Simulation summary

Task: estimate the PBE+D3 result for AlB3N4 (P-6m2, No. 187).
Answer: calculated smallest valence-to-conduction band gap at the same k-point 2.486 eV

Q: What does HSE06@PBE give for cadmoselite (cadmium(II) selenide) (+1.5% uniaxial strain along [11-20])?
A: The calculated smallest valence-to-conduction band gap at the same k-point is 1.498 eV.
Measurements on unstrained CdSe (hexagonal, P63mc) find a band gap of 1.8 eV.

Q: What does DFT-LDA give for AlN3Sc2 (I4/mmm, No. 139) (remark: doubtful: the gap is so narrow that the bands may be crossed or inverted)?
A: The calculated smallest valence-to-conduction band gap at the same k-point is 0.209 eV.

Task: estimate the HSE06 hybrid DFT result for LaLuO3 (P3m1).
Answer: calculated smallest valence-to-conduction band gap at the same k-point 6.084 eV
In the lab, LaLuO3 (Pnma) shows an optical gap of 5.6 eV (at an unstated temperature, on a single crystal).

Q: What does mBJ give for Al6GaN8Sc (C2/m, No. 12)?
A: The calculated smallest valence-to-conduction band gap at the same k-point is 3.936 eV.

Q: What does HSE06@PBE give for Al2GaInN4 (Pm, No. 6)?
A: The calculated smallest valence-to-conduction band gap at the same k-point is 2.865 eV.

Q: What does DFT (PBEsol) give for wurtzite aluminium antimonide (P63mc, No. 186)?
A: The calculated smallest valence-to-conduction band gap at the same k-point is 1.034 eV.
In the lab, AlSb (zincblende, F-43m) shows a smallest direct gap of 2.22 eV (298 K, electroreflectance).

Q: What does r2SCAN meta-GGA give for Ti3ZrO8 (Cmmm)?
A: The calculated smallest valence-to-conduction band gap at the same k-point is 1.677 eV.

Q: What does HSE06 hybrid DFT give for ZrSnO4 (Pc)?
A: The calculated smallest valence-to-conduction band gap at the same k-point is 4.856 eV.

Task: estimate the rSCAN result for GeO8SiSn2 (Pmmm, No. 47) (+2% biaxial strain in the (100) plane, other dimensions held).
Answer: calculated smallest valence-to-conduction band gap at the same k-point 1.647 eV

Task: estimate the vdW-DF-cx result for Mo4SSe7 (Pm) (+1% uniaxial strain along [100]).
Answer: calculated smallest valence-to-conduction band gap at the same k-point 1.250 eV

Task: estimate the HSE06@PBE result for GeMgSb2 (Pna21, No. 33).
Answer: calculated smallest valence-to-conduction band gap at the same k-point 0.937 eV

Q: What does HSE06 hybrid DFT give for C2SiTi (P3m1, No. 156) (+1% biaxial strain in the (0001) plane)?
A: The calculated smallest valence-to-conduction band gap at the same k-point is 2.260 eV.

Task: estimate the PBE+D3(BJ) result for Cu3TeS3Cl (R3m) (-2.4% biaxial strain in the (10-10) plane, other dimensions held).
Answer: calculated smallest valence-to-conduction band gap at the same k-point 0.726 eV

Task: estimate the mBJ result for AgLiS (Cmcm, No. 63) (-2% biaxial strain in the (010) plane).
Answer: calculated smallest valence-to-conduction band gap at the same k-point 2.082 eV

Task: estimate the HSE06@PBE result for Al2As2GaP (P3m1, No. 156) (+0.75% biaxial strain in the (0001) plane).
Answer: calculated smallest valence-to-conduction band gap at the same k-point 1.732 eV